Relaxed structures from a DFT study of Bi on Ce's site in CeO2 (Fm-3m)

They can include metastable forms and reference structures, such as a clean host or a free molecule. Learned potentials proposed many of the starting structures, and made any amorphous part.

A periodic cell (BiCe19O40, charge +1), relaxed in r2SCAN with forces of up to 0.22 eV/Å left:
60
Lattice="-2.7188 5.4377 8.1565 8.1565 5.4377 2.7188 -8.1565 5.4377 -2.7188" pbc="T T T"
O -4.097 4.076 -1.352
O -6.847 6.754 -1.41
O -4.103 6.8 -1.353
Ce -2.721 2.723 0.011
Ce -5.432 5.439 0.006
Ce -2.724 8.154 0.001
O -6.794 6.804 1.336
O -1.308 9.56 1.312
O 1.319 9.553 1.315
O -4.072 4.083 1.374
O -1.356 4.074 1.373
O 1.369 4.067 1.356
O -4.073 6.794 1.375
O -1.353 6.813 1.371
O 1.376 6.799 1.357
O -4.052 9.509 1.366
Ce 0 2.727 2.726
Ce -2.714 5.444 2.73
Ce 2.735 5.431 2.722
Bi 8.153 5.439 2.722
Ce -5.434 8.158 2.723
Ce 0.014 8.153 2.723
Ce -2.724 10.876 2.724
O 6.842 6.765 4.039
O -1.354 4.075 4.104
O 1.375 4.08 4.077
O -4.079 6.802 4.108
O -1.347 6.802 4.098
O 1.376 6.792 4.073
O 4.102 6.801 4.081
O -6.821 9.513 4.077
O -4.089 9.52 4.088
O -1.364 9.513 4.052
O 1.366 9.515 4.058
O -9.569 9.564 4.131
O -4.091 12.234 4.08
O -1.367 12.238 4.059
Ce 0.004 5.439 5.431
Ce -2.715 8.161 5.433
Ce 2.719 8.155 5.438
Ce -5.445 10.882 5.436
Ce -0.001 10.875 5.429
Ce -2.729 13.589 5.433
O -4.027 6.754 6.848
O -1.403 6.761 6.843
O 1.335 6.8 6.793
O -4.091 9.5 6.797
O -1.362 9.511 6.786
O 1.358 9.52 6.783
O 4.076 9.517 6.817
O -4.09 12.241 6.801
O -1.364 12.248 6.786
O 1.356 12.231 6.783
Ce 0.006 8.164 8.149
Ce -2.722 10.876 8.154
Ce 2.714 10.872 8.155
Ce 0.005 13.589 8.151
O 1.38 9.515 9.507
O 1.384 12.241 9.509
O 4.123 9.552 9.557

A periodic cell (BiCe19O40, charge -1), relaxed in r2SCAN:
60
Lattice="-2.7188 5.4377 8.1565 8.1565 5.4377 2.7188 -8.1565 5.4377 -2.7188" pbc="T T T"
O -6.754 6.837 -1.328
Ce -2.717 2.718 -0.016
Ce -5.437 5.438 -0.012
Ce -2.718 8.157 -0.016
O -4.08 4.076 1.342
O -1.362 4.088 1.341
O 1.353 4.086 1.35
O -4.08 6.799 1.342
O -1.363 6.788 1.34
O -4.095 9.517 1.346
O -6.796 6.795 1.363
O 1.352 6.788 1.351
O -1.402 9.474 1.389
O 1.403 9.475 1.389
Ce -0.002 2.718 2.706
Ce -2.719 5.437 2.701
Ce 2.715 5.437 2.704
Ce -5.437 8.156 2.706
Ce -0.003 8.156 2.706
Ce -2.718 10.875 2.703
O -1.364 4.08 4.05
O -4.078 6.794 4.049
O -9.477 9.478 4.024
O 1.357 4.076 4.067
O -1.363 6.794 4.05
O 1.357 6.799 4.067
O 4.061 6.795 4.065
O 6.753 6.84 4.109
O -6.782 9.517 4.064
O -4.075 9.514 4.062
O -1.354 9.519 4.08
O 1.36 9.518 4.082
O -4.073 12.235 4.061
O -1.353 12.23 4.08
Ce 0.001 5.438 5.425
Ce -2.716 8.157 5.424
Ce 2.719 8.157 5.426
Ce -5.433 10.875 5.425
Ce 0.001 10.875 5.429
Ce -2.716 13.593 5.424
O -4.121 6.839 6.739
O -1.318 6.837 6.741
O 1.376 6.795 6.784
O -6.78 9.518 6.779
O -4.07 9.526 6.78
O -1.355 9.525 6.791
O 1.361 9.513 6.788
O 4.078 9.517 6.769
O -6.78 12.231 6.779
O -4.071 12.225 6.78
O -1.355 12.226 6.791
O 1.362 12.237 6.789
Bi -2.714 5.434 8.139
Ce 0 8.155 8.147
Ce -2.718 10.875 8.145
Ce 2.719 10.875 8.143
Ce 0 13.595 8.147
O 1.344 9.516 9.507
O 4.038 9.475 9.459
O 1.343 12.233 9.507

A periodic cell (BiCe19O40, atomic moments summing to 0.9 μB), relaxed in r2SCAN with forces of up to 0.13 eV/Å left:
60
Lattice="-2.7188 5.4377 8.1565 8.1565 5.4377 2.7188 -8.1565 5.4377 -2.7188" pbc="T T T"
O -4.079 4.083 -1.353
O -6.79 6.808 -1.352
O -4.073 6.801 -1.354
Bi 0.005 0.003 0.002
Ce -2.714 2.728 0.003
Ce -5.433 5.445 0.006
Ce 0.006 5.444 0.003
Ce -2.715 8.161 0.007
O -4.074 4.085 1.368
O -1.353 4.081 1.367
O 1.367 4.088 1.363
O 4.085 4.081 1.363
O -6.791 6.801 1.365
O -4.074 6.803 1.368
O -1.357 6.799 1.367
O 1.366 6.805 1.364
O 4.086 6.801 1.363
O -4.071 9.521 1.364
O -1.354 9.516 1.365
O 1.361 9.523 1.361
Ce 0.01 2.722 2.724
Ce -2.713 5.44 2.725
Ce 2.727 5.444 2.723
Ce -5.434 8.165 2.722
Ce 0.007 8.157 2.724
Ce -2.716 10.876 2.726
O -1.351 4.083 4.085
O 1.367 4.084 4.08
O -4.074 6.804 4.084
O -1.353 6.801 4.089
O 1.372 6.801 4.083
O 4.089 6.806 4.086
O 6.806 6.801 4.078
O -9.508 9.514 4.081
O -6.795 9.52 4.082
O -4.077 9.519 4.086
O -1.354 9.52 4.079
O 1.365 9.518 4.08
O -4.078 12.237 4.083
O -1.358 12.241 4.077
Ce 0.01 5.444 5.442
Ce -2.714 8.165 5.445
Ce 2.724 8.163 5.446
Ce -5.435 10.881 5.443
Ce 0.003 10.882 5.44
Ce -2.713 13.596 5.441
O -4.075 6.807 6.799
O -1.359 6.798 6.806
O 1.361 6.804 6.801
O -4.075 9.525 6.801
O -1.351 9.52 6.8
O 1.362 9.524 6.798
O 4.083 9.52 6.807
O -4.075 12.242 6.802
O -1.353 12.238 6.799
O 1.367 12.24 6.799
Ce 0.004 8.159 8.161
Ce 2.722 10.879 8.16
Ce 0.006 13.596 8.16
O 4.089 9.523 9.525

A periodic cell (BiCe38O78, charge +1), relaxed in r2SCAN:
117
Lattice="-8.1565 5.4377 8.1565 -8.1565 -8.1565 5.4377 8.1565 5.4377 8.1565" pbc="T T T"
Bi 0.001 0 0
O -1.309 -1.307 1.31
Ce -2.724 0.002 2.724
O -4.076 -4.076 4.078
O -4.08 -1.359 4.08
O -1.363 -1.361 4.059
O -4.081 1.359 4.082
O -1.364 1.368 4.057
O 1.364 1.368 4.051
Ce -5.432 -5.433 5.436
Ce -2.72 -2.722 5.443
Ce -5.437 -0.005 5.437
Ce 0 0.001 5.434
Ce -2.72 2.722 5.436
Ce 2.72 2.721 5.434
O -6.849 -6.846 6.746
O -6.792 -4.098 6.8
O -4.076 -4.078 6.798
O -6.802 -1.359 6.798
O -4.078 -1.36 6.797
O -1.355 -1.359 6.797
O -6.791 1.379 6.794
O -4.076 1.359 6.798
O -1.356 1.359 6.782
O 1.356 1.359 6.78
O -6.848 4.127 6.85
O -4.102 4.075 6.793
O -1.368 4.081 6.8
O 1.366 4.081 6.799
O 4.097 4.075 6.792
Ce -8.159 -5.427 8.162
Ce -5.437 -2.714 8.159
Ce -8.155 0.004 8.157
Ce -2.719 0.003 8.152
Ce -5.432 2.713 8.16
Ce 0 2.72 8.151
Ce -2.721 5.438 8.157
Ce 2.723 5.438 8.156
O -9.515 -4.069 9.519
O -6.799 -4.069 9.519
O -4.081 -4.078 9.512
O -4.08 -1.359 9.515
O -1.363 -1.358 9.535
O -9.513 -1.341 9.515
O -6.8 -1.344 9.515
O -9.519 1.386 9.523
O -6.794 1.382 9.525
O -4.075 1.356 9.517
O -1.358 1.361 9.508
O 1.36 1.362 9.506
O -6.838 4.12 9.477
O -4.097 4.073 9.52
O -1.364 4.08 9.513
O 1.369 4.08 9.514
O 4.102 4.073 9.519
Ce -8.157 -2.713 10.877
Ce -2.724 -2.721 10.87
Ce -10.876 0.003 10.878
Ce -5.436 0.002 10.878
Ce 0.003 0.004 10.865
Ce -8.155 2.714 10.886
Ce -2.718 2.715 10.873
Ce 2.721 2.716 10.873
Ce -5.432 5.434 10.882
Ce 0 5.431 10.874
O -12.253 -1.354 12.233
O -9.521 -1.361 12.237
O -6.788 -1.362 12.238
O -4.054 -1.355 12.23
O -1.362 1.332 12.227
O 1.364 1.338 12.227
O -9.515 1.357 12.245
O -6.797 1.357 12.244
O -4.08 1.361 12.237
O -6.794 4.076 12.221
O -4.075 4.076 12.236
O -1.355 4.06 12.236
O 1.358 4.063 12.235
O -4.076 6.795 12.237
O -1.358 6.787 12.232
O 1.358 6.788 12.232
O -1.308 -1.412 12.284
Ce -8.156 -0.002 13.6
Ce -2.724 0.004 13.596
Ce -5.437 2.715 13.6
Ce 0.001 2.715 13.594
Ce -2.719 5.432 13.591
Ce -0.001 8.146 13.589
O -1.317 -1.398 14.911
O -12.258 -1.357 14.958
O -9.524 -1.362 14.952
O -6.79 -1.363 14.951
O -4.059 -1.356 14.959
O -1.365 1.345 14.957
O -9.513 1.36 14.969
O -6.8 1.36 14.971
O -4.08 1.361 14.954
O -6.801 4.078 14.954
O -4.078 4.078 14.954
O -1.354 4.078 14.953
O -4.08 6.796 14.952
O -1.364 6.812 14.951
O -1.316 9.554 14.995
Ce -10.876 -0.003 16.316
Ce -5.436 -0.002 16.316
Ce -8.156 2.718 16.317
Ce -2.719 2.724 16.316
Ce -5.437 5.441 16.308
Ce -2.724 8.152 16.31
O -9.52 1.351 17.695
O -6.792 1.351 17.699
O -4.077 1.361 17.671
O -6.793 4.08 17.688
O -4.075 4.08 17.67
O -4.079 6.795 17.671
Ce -5.431 2.722 19.026
O -6.837 4.037 20.43

A periodic cell (BiCe38O78, charge -1), relaxed in r2SCAN:
117
Lattice="-8.1565 5.4377 8.1565 -8.1565 -8.1565 5.4377 8.1565 5.4377 8.1565" pbc="T T T"
O -1.399 -1.399 1.398
Ce -2.718 0 2.718
O -4.074 -4.075 4.074
O -4.082 -1.362 4.083
O -1.357 -1.36 4.094
O -4.082 1.363 4.081
O -1.358 1.356 4.099
O 1.358 1.356 4.098
Ce -5.438 -5.438 5.438
Ce -2.718 -2.718 5.436
Ce -5.438 0.001 5.439
Ce 0 0 5.443
Ce -2.718 2.718 5.44
Ce 2.717 2.718 5.44
O -6.758 -6.759 6.836
O -6.798 -4.062 6.796
O -4.076 -4.074 6.8
O -6.796 -1.359 6.798
O -4.078 -1.359 6.796
O -1.362 -1.359 6.798
O -6.798 1.344 6.797
O -4.075 1.355 6.795
O -1.359 1.36 6.807
O 1.359 1.36 6.807
O -6.76 4.043 6.76
O -4.06 4.08 6.799
O -1.353 4.076 6.798
O 1.352 4.076 6.798
O 4.059 4.079 6.8
Ce -8.157 -5.441 8.156
Ce -5.438 -2.72 8.155
Ce -8.157 -0.005 8.156
Ce -2.719 -0.001 8.158
Ce -5.438 2.719 8.156
Ce 0 2.718 8.16
Bi -8.155 5.436 8.155
Ce -2.713 5.438 8.156
Ce 2.712 5.438 8.156
O -9.519 -4.078 9.519
O -6.794 -4.077 9.52
O -4.081 -4.082 9.513
O -9.516 -1.369 9.517
O -6.797 -1.369 9.516
O -4.082 -1.356 9.512
O -1.358 -1.36 9.499
O -9.515 1.339 9.512
O -6.798 1.34 9.512
O -4.075 1.357 9.519
O -1.363 1.364 9.516
O 1.362 1.363 9.516
O -4.06 4.08 9.514
O -1.352 4.079 9.518
O 1.352 4.079 9.518
O 4.059 4.08 9.514
O -6.758 4.039 9.551
Ce -8.157 -2.722 10.875
Ce -2.719 -2.719 10.877
Ce -10.874 -0.003 10.874
Ce -5.439 -0.003 10.874
Ce 0 0 10.879
Ce -8.157 2.719 10.871
Ce -2.717 2.722 10.877
Ce 2.717 2.722 10.877
Ce -5.438 5.438 10.874
Ce 0 5.442 10.876
O -12.216 -1.361 12.236
O -9.509 -1.36 12.232
O -6.805 -1.36 12.233
O -4.098 -1.361 12.236
O -1.399 -1.32 12.198
O -9.519 1.356 12.235
O -6.794 1.355 12.234
O -4.082 1.362 12.232
O -1.358 1.38 12.238
O 1.358 1.379 12.238
O -4.075 4.076 12.238
O -1.359 4.089 12.234
O 1.359 4.088 12.234
O -4.075 6.801 12.238
O -1.362 6.797 12.23
O 1.361 6.797 12.231
O -6.799 4.079 12.25
Ce -8.157 0.001 13.59
Ce -2.719 -0.001 13.594
Ce -5.438 2.72 13.592
Ce 0 2.724 13.594
Ce -2.719 5.439 13.595
Ce 0 8.16 13.594
O -9.515 1.359 14.943
O -6.798 1.359 14.944
O -1.398 9.479 14.915
O -12.215 -1.36 14.951
O -9.509 -1.357 14.953
O -6.804 -1.357 14.952
O -4.098 -1.361 14.952
O -1.4 -1.32 14.994
O -4.081 1.364 14.956
O -1.358 1.377 14.953
O -6.794 4.078 14.953
O -4.078 4.079 14.954
O -1.361 4.079 14.953
O -4.081 6.793 14.951
O -1.358 6.782 14.954
Ce -10.874 0.001 16.31
Ce -5.44 0.001 16.311
Ce -8.156 2.719 16.307
Ce -2.719 2.718 16.312
Ce -5.438 5.437 16.314
Ce -2.719 8.157 16.313
O -9.515 1.363 17.653
O -6.798 1.363 17.653
O -4.075 1.356 17.67
O -6.8 4.079 17.657
O -4.075 4.081 17.668
O -4.082 6.794 17.677
Ce -5.438 2.719 19.032
O -6.759 4.117 20.354

A periodic cell (BiCe38O78, atomic moments summing to 0.9 μB), relaxed in r2SCAN:
117
Lattice="-8.1565 5.4377 8.1565 -8.1565 -8.1565 5.4377 8.1565 5.4377 8.1565" pbc="T T T"
Bi -0.001 -0.001 0
O -1.363 -1.363 1.363
Ce -2.721 -0.002 2.721
O -4.076 -4.077 4.078
O -4.08 -1.361 4.08
O -1.36 -1.361 4.078
O -4.079 1.359 4.079
O -1.361 1.361 4.075
O 1.362 1.361 4.077
Ce -5.436 -5.437 5.439
Ce -2.718 -2.719 5.439
Ce -5.437 -0.002 5.437
Ce 0 0 5.437
Ce -2.719 2.719 5.437
Ce 2.72 2.72 5.438
O -6.795 -6.792 6.801
O -6.794 -4.077 6.799
O -4.076 -4.077 6.8
O -6.799 -1.359 6.798
O -4.078 -1.36 6.797
O -1.359 -1.359 6.798
O -6.794 1.359 6.795
O -4.077 1.358 6.795
O -1.358 1.359 6.794
O 1.359 1.36 6.796
O -6.796 4.075 6.796
O -4.079 4.077 6.795
O -1.36 4.079 6.798
O 1.361 4.079 6.798
O 4.081 4.077 6.797
Ce -8.155 -5.435 8.159
Ce -5.437 -2.717 8.158
Ce -8.156 0.001 8.157
Ce -2.719 0.001 8.155
Ce -5.436 2.717 8.156
Ce 0 2.72 8.156
Ce -2.72 5.438 8.156
Ce 2.72 5.437 8.157
O -9.516 -4.076 9.518
O -6.796 -4.075 9.519
O -4.079 -4.078 9.515
O -9.515 -1.357 9.516
O -6.798 -1.356 9.516
O -4.08 -1.357 9.516
O -1.361 -1.358 9.516
O -9.518 1.36 9.518
O -6.797 1.364 9.518
O -4.077 1.358 9.516
O -1.361 1.361 9.514
O 1.36 1.361 9.513
O -6.799 4.081 9.514
O -4.081 4.077 9.518
O -1.36 4.079 9.515
O 1.36 4.079 9.516
O 4.079 4.076 9.518
Ce -8.156 -2.718 10.876
Ce -2.721 -2.718 10.874
Ce -10.876 -0.001 10.876
Ce -5.438 0.002 10.876
Ce -0.001 0.002 10.874
Ce -8.157 2.717 10.877
Ce -2.719 2.719 10.875
Ce 2.719 2.718 10.875
Ce -5.436 5.439 10.877
Ce 0 5.437 10.875
O -12.238 -1.358 12.234
O -9.517 -1.36 12.235
O -6.797 -1.36 12.236
O -4.078 -1.358 12.233
O -1.362 -1.357 12.232
O -9.517 1.357 12.238
O -6.796 1.358 12.237
O -4.08 1.361 12.234
O -1.36 1.358 12.232
O 1.361 1.356 12.233
O -6.796 4.077 12.233
O -4.077 4.078 12.236
O -1.359 4.077 12.235
O 1.359 4.075 12.235
O -4.077 6.798 12.237
O -1.359 6.794 12.232
O 1.36 6.794 12.233
Ce -8.156 -0.001 13.595
Ce -2.72 0.002 13.593
Ce -5.438 2.718 13.595
Ce 0 2.717 13.593
Ce -2.718 5.437 13.594
Ce 0.001 8.154 13.592
O -12.234 -1.358 14.955
O -9.516 -1.36 14.953
O -6.795 -1.36 14.952
O -4.075 -1.358 14.955
O -1.356 -1.362 14.951
O -9.515 1.359 14.956
O -6.798 1.359 14.956
O -4.079 1.361 14.954
O -1.362 1.358 14.956
O -6.797 4.078 14.954
O -4.078 4.079 14.954
O -1.357 4.078 14.953
O -4.08 6.795 14.952
O -1.362 6.799 14.952
O -1.355 9.518 14.957
Ce -10.874 0 16.315
Ce -5.437 -0.001 16.313
Ce -8.156 2.718 16.314
Ce -2.719 2.72 16.314
Ce -5.438 5.438 16.313
Ce -2.721 8.155 16.314
O -9.517 1.358 17.677
O -6.794 1.357 17.673
O -4.077 1.359 17.672
O -6.796 4.079 17.675
O -4.077 4.079 17.671
O -4.08 6.796 17.674
Ce -5.435 2.718 19.031
O -6.799 4.075 20.394

A periodic cell (BiCe19O40, net moment 1 μB), relaxed in HSE06:
60
Lattice="-2.7188 5.4377 8.1565 8.1565 5.4377 2.7188 -8.1565 5.4377 -2.7188" pbc="T T T"
O -6.811 6.785 -1.387
Ce -2.72 2.716 -0.009
Ce -5.431 5.432 -0.006
Ce -2.723 8.158 -0.011
O -1.354 4.082 1.349
O 1.367 4.064 1.35
O -6.788 6.797 1.335
O -1.357 6.802 1.344
O 1.363 6.79 1.349
O -4.081 9.513 1.344
O 1.365 9.5 1.348
O -4.075 4.079 1.352
O -4.072 6.794 1.352
O -1.364 9.511 1.358
Ce -0.005 2.719 2.708
Ce -2.718 5.439 2.708
Ce 2.722 5.435 2.706
Ce -5.436 8.156 2.705
Ce 0 8.155 2.707
Ce -2.72 10.878 2.704
O -1.36 4.075 4.062
O 1.36 4.079 4.067
O -4.082 6.795 4.07
O -1.362 6.8 4.056
O 1.358 6.8 4.066
O 4.068 6.795 4.064
O 6.776 6.815 4.083
O -9.508 9.513 4.063
O -6.793 9.516 4.065
O -4.077 9.517 4.064
O -1.358 9.519 4.07
O 1.366 9.518 4.061
O -4.075 12.234 4.064
O -1.357 12.234 4.072
Ce 0.007 5.44 5.421
Ce -2.72 8.159 5.424
Ce 2.721 8.157 5.425
Bi -10.863 10.87 5.428
Ce -5.437 10.875 5.429
Ce -0.001 10.875 5.421
Ce -2.72 13.594 5.423
O -4.082 6.811 6.782
O -1.348 6.809 6.767
O 1.365 6.799 6.785
O -6.801 9.514 6.79
O -4.077 9.521 6.786
O -1.358 9.521 6.786
O 1.354 9.514 6.778
O 4.074 9.517 6.792
O -6.811 12.237 6.791
O -4.085 12.24 6.784
O -1.362 12.236 6.785
O 1.356 12.237 6.777
Ce 0.002 8.16 8.135
Ce -2.72 10.876 8.146
Ce 2.716 10.877 8.14
Ce 0.002 13.591 8.141
O 1.366 9.517 9.497
O 4.08 9.514 9.503
O 1.362 12.233 9.497

A periodic cell (BiCe19O40, net moment 1 μB), relaxed in DD-RSH-CAM with forces of up to 0.10 eV/Å left:
60
Lattice="-2.7188 5.4377 8.1565 8.1565 5.4377 2.7188 -8.1565 5.4377 -2.7188" pbc="T T T"
O -4.078 4.082 -1.354
O -4.072 6.801 -1.355
O -6.776 6.822 -1.339
Bi 0.005 0.004 0.004
Ce -2.716 2.728 0.003
Ce -5.429 5.446 0.008
Ce 0.005 5.443 0.003
Ce -2.716 8.158 0.008
O -4.073 4.084 1.37
O -1.354 4.081 1.366
O 1.368 4.09 1.364
O 4.088 4.083 1.364
O -6.791 6.8 1.366
O -4.073 6.803 1.369
O -1.355 6.796 1.368
O 1.365 6.804 1.365
O 4.083 6.801 1.364
O -4.072 9.522 1.365
O -1.368 9.505 1.377
O 1.369 9.515 1.37
Ce 0.009 2.726 2.726
Ce -2.713 5.44 2.724
Ce 2.725 5.443 2.724
Ce -5.433 8.163 2.722
Ce 0.004 8.159 2.726
Ce -2.717 10.878 2.729
O -1.354 4.085 4.083
O 1.369 4.082 4.082
O -4.073 6.802 4.081
O -1.354 6.802 4.089
O 1.37 6.8 4.082
O 4.088 6.805 4.084
O 6.797 6.809 4.087
O -9.498 9.503 4.069
O -6.791 9.521 4.082
O -4.078 9.519 4.083
O -1.355 9.521 4.082
O 1.366 9.518 4.08
O -4.079 12.238 4.083
O -1.355 12.24 4.078
Ce 0.011 5.441 5.439
Ce -2.716 8.167 5.442
Ce 2.724 8.16 5.443
Ce -5.433 10.882 5.442
Ce 0.004 10.879 5.441
Ce -2.712 13.594 5.439
O -4.087 6.82 6.787
O -1.349 6.808 6.797
O 1.36 6.804 6.801
O -4.076 9.528 6.801
O -1.353 9.518 6.801
O 1.366 9.524 6.795
O 4.083 9.519 6.806
O -4.075 12.242 6.803
O -1.352 12.233 6.798
O 1.365 12.241 6.798
Ce 0.008 8.165 8.163
Ce 2.72 10.882 8.158
Ce 0.006 13.597 8.159
O 4.08 9.515 9.515

A periodic cell (BiCe19O40, net moment 1 μB), relaxed in DD-RSH-CAM with forces of up to 0.11 eV/Å left:
60
Lattice="-2.7188 5.4377 8.1565 8.1565 5.4377 2.7188 -8.1565 5.4377 -2.7188" pbc="T T T"
O -4.129 3.99 -1.35
O -6.676 6.982 -1.253
Ce -2.734 2.731 -0.042
Ce -5.438 5.47 -0.002
Ce -2.722 8.144 0.008
O -1.349 3.945 1.321
O -4.102 6.88 1.307
O 1.334 6.938 1.339
O -4.14 9.604 1.336
O 1.291 9.651 1.281
O -4.074 4.165 1.379
O 1.374 4.221 1.358
O -6.808 6.707 1.409
O -1.372 6.664 1.364
O 4.032 6.71 1.361
O -1.47 9.335 1.458
Ce 0.019 2.727 2.707
Ce -2.72 5.418 2.706
Ce 2.72 5.463 2.71
Ce -0.028 8.146 2.727
Ce -5.439 8.159 2.704
Ce -2.734 10.839 2.705
O -9.401 9.331 3.947
O -1.374 4.17 4.016
O -4.069 6.713 4.008
O 6.86 6.66 4.004
O -4.041 9.428 4.048
O 1.373 9.428 4.015
O -1.388 12.319 4.022
O 1.319 3.994 4.084
O 1.395 6.713 4.066
O -1.331 6.883 4.117
O 4.131 6.888 4.08
O -6.739 9.601 4.075
O -1.347 9.606 4.11
O -4.112 12.144 4.064
Ce 0.014 5.403 5.424
Ce -2.736 8.164 5.426
Ce 2.722 8.16 5.422
Ce -5.44 10.895 5.422
Ce 0.003 10.851 5.427
Ce -2.691 13.58 5.406
O -4.186 6.975 6.674
O 1.362 9.605 6.748
O -1.417 6.658 6.847
O 1.314 6.885 6.766
O -1.368 9.378 6.81
O 4.066 9.428 6.835
O -4.09 9.655 6.771
O -6.748 12.142 6.769
O -1.344 12.094 6.77
O 1.379 12.323 6.824
O -4.054 12.372 6.794
Ce -2.718 10.88 8.144
Ce 2.718 10.912 8.133
Ce -0.003 13.587 8.12
Ce 0.02 8.167 8.17
O 1.406 9.431 9.477
O 4.14 9.65 9.566
Bi 5.432 10.87 10.859

A periodic cell (BiCe19O40, net moment 1 μB), relaxed in HSE06:
60
Lattice="-2.7188 5.4377 8.1565 8.1565 5.4377 2.7188 -8.1565 5.4377 -2.7188" pbc="T T T"
O -4.112 4.04 -1.365
O -6.715 6.929 -1.293
Ce -2.733 2.734 -0.039
Ce -5.436 5.465 -0.004
Ce -2.716 8.156 0.01
O -1.358 3.992 1.334
O -4.082 6.848 1.335
O 1.346 6.887 1.344
O -4.11 9.566 1.345
O 1.307 9.611 1.301
O -4.08 4.133 1.364
O 1.374 4.172 1.352
O -6.798 6.745 1.378
O -1.364 6.707 1.361
O -1.437 9.383 1.431
Ce 0.023 2.72 2.704
Ce -2.72 5.423 2.711
Ce 2.724 5.456 2.707
Ce -0.024 8.143 2.721
Ce -5.438 8.154 2.705
Ce -2.726 10.846 2.708
O -1.36 4.12 4.038
O -4.075 6.748 4.034
O 6.844 6.699 4.008
O -9.432 9.382 3.982
O 1.362 9.46 4.037
O -1.368 12.272 4.032
O 1.35 4.029 4.07
O 1.375 6.743 4.065
O -1.349 6.836 4.1
O 4.109 6.851 4.069
O -4.067 9.465 4.061
O -6.766 9.567 4.067
O -1.357 9.558 4.095
O -4.094 12.181 4.064
Ce 0.009 5.411 5.423
Ce -2.74 8.16 5.425
Ce 2.718 8.155 5.424
Ce -5.442 10.892 5.424
Ce 0 10.86 5.42
Ce -2.693 13.581 5.412
O -4.16 6.931 6.703
O -1.408 6.699 6.837
O 1.33 6.851 6.78
O -1.362 9.429 6.796
O 4.074 9.46 6.812
O -4.091 9.608 6.777
O 1.362 9.57 6.766
O -1.353 12.143 6.771
O -6.766 12.192 6.784
O -4.067 12.322 6.787
O 1.361 12.286 6.796
Bi -2.717 5.434 8.145
Ce -2.72 10.876 8.144
Ce 2.717 10.904 8.134
Ce -0.001 13.593 8.122
Ce 0.015 8.17 8.168
O 1.394 9.479 9.496
O 4.132 9.614 9.549
O 1.328 12.195 9.502

A periodic cell (BiCe19O40, net moment 1 μB), relaxed in HSE06 with forces of up to 0.11 eV/Å left:
60
Lattice="-2.7188 5.4377 8.1565 8.1565 5.4377 2.7188 -8.1565 5.4377 -2.7188" pbc="T T T"
O -6.851 6.702 -1.399
O -4.112 6.833 -1.34
Ce -2.717 2.725 0.033
Ce -5.433 5.412 0.018
Ce 0.001 5.438 0.011
Ce -2.731 8.144 -0.013
Bi 0.001 10.875 0.011
O -6.792 6.837 1.34
O -1.308 9.614 1.317
O -4.083 4.038 1.358
O 1.345 3.995 1.367
O 4.05 4.115 1.374
O -1.366 4.167 1.387
O 1.375 6.71 1.379
O -4.079 6.754 1.389
O -1.354 6.882 1.356
O -4.046 9.472 1.375
O 1.44 9.391 1.452
Ce -0.022 2.731 2.744
Ce 2.722 5.419 2.729
Ce -2.717 5.458 2.733
Ce 0.02 8.15 2.728
Ce -5.439 8.156 2.73
Ce -2.726 10.902 2.736
O -1.352 4.041 4.123
O 1.377 4.118 4.091
O -4.082 6.842 4.122
O -1.362 6.759 4.06
O 1.348 6.834 4.094
O 4.046 6.754 4.087
O -6.827 9.476 4.085
O -1.367 9.482 4.056
O -9.567 9.609 4.144
O -4.096 9.56 4.09
O 1.357 9.554 4.123
O -1.355 12.199 4.12
O -4.065 12.275 4.085
O 6.717 6.924 4.17
Ce 0.007 5.464 5.446
Ce -2.693 8.17 5.437
Ce -0.002 10.892 5.447
Ce -2.741 13.587 5.45
Ce 2.722 8.157 5.451
Ce -5.439 10.857 5.45
O -1.278 6.92 6.729
O 1.393 6.758 6.812
O -4.063 9.431 6.815
O 1.363 9.48 6.821
O -6.766 9.553 6.806
O -1.352 9.604 6.795
O 4.082 9.56 6.776
O -4.092 12.147 6.801
O 1.36 12.195 6.791
O -1.364 12.32 6.824
O -4.024 6.702 6.861
Ce -0.002 8.164 8.148
Ce 2.716 10.849 8.16
Ce 0.013 13.583 8.192
O 4 9.392 9.447
O 1.392 12.27 9.519

A periodic cell (BiCe19O40, charge +1), relaxed in HSE06:
60
Lattice="-2.7188 5.4377 8.1565 8.1565 5.4377 2.7188 -8.1565 5.4377 -2.7188" pbc="T T T"
O -6.848 6.748 -1.413
O -4.101 4.074 -1.348
O -4.106 6.802 -1.348
Bi 0.003 0.001 0
Ce -2.72 2.723 0.01
Ce -5.431 5.436 0.007
Ce 0.002 5.439 0.001
Ce -2.722 8.152 0.004
O -6.792 6.804 1.33
O -1.305 9.567 1.306
O 1.318 9.551 1.319
O -4.071 4.081 1.377
O -1.355 4.076 1.377
O 1.376 4.066 1.357
O -4.071 6.793 1.379
O -1.356 6.811 1.374
O 1.376 6.803 1.359
O -4.048 9.51 1.363
Ce 0.005 2.725 2.723
Ce -2.718 5.439 2.735
Ce 2.736 5.437 2.72
Ce -5.437 8.159 2.717
Ce 0.007 8.153 2.723
Ce -2.725 10.879 2.725
O 6.843 6.762 4.037
O -1.348 4.074 4.109
O 1.378 4.085 4.072
O -4.083 6.805 4.107
O -1.35 6.801 4.103
O 1.378 6.797 4.072
O 4.104 6.803 4.083
O -6.825 9.509 4.075
O -4.097 9.521 4.083
O -1.369 9.514 4.05
O 1.365 9.512 4.055
O -9.567 9.567 4.132
O -4.094 12.234 4.086
O -1.369 12.241 4.055
Ce 0.008 5.443 5.432
Ce -2.723 8.164 5.434
Ce 2.72 8.157 5.439
Ce -5.452 10.875 5.438
Ce 0.001 10.877 5.423
Ce -2.727 13.59 5.437
O -1.401 6.764 6.838
O 1.336 6.802 6.794
O -4.092 9.504 6.802
O -1.361 9.513 6.781
O 1.354 9.519 6.78
O 4.076 9.512 6.823
O -4.095 12.239 6.802
O -1.361 12.249 6.783
O 1.355 12.232 6.779
O -4.024 6.747 6.852
Ce 0.004 8.162 8.148
Ce 2.713 10.872 8.151
Ce 0.004 13.589 8.154
O 1.384 9.512 9.508
O 1.39 12.241 9.506
O 4.121 9.551 9.56
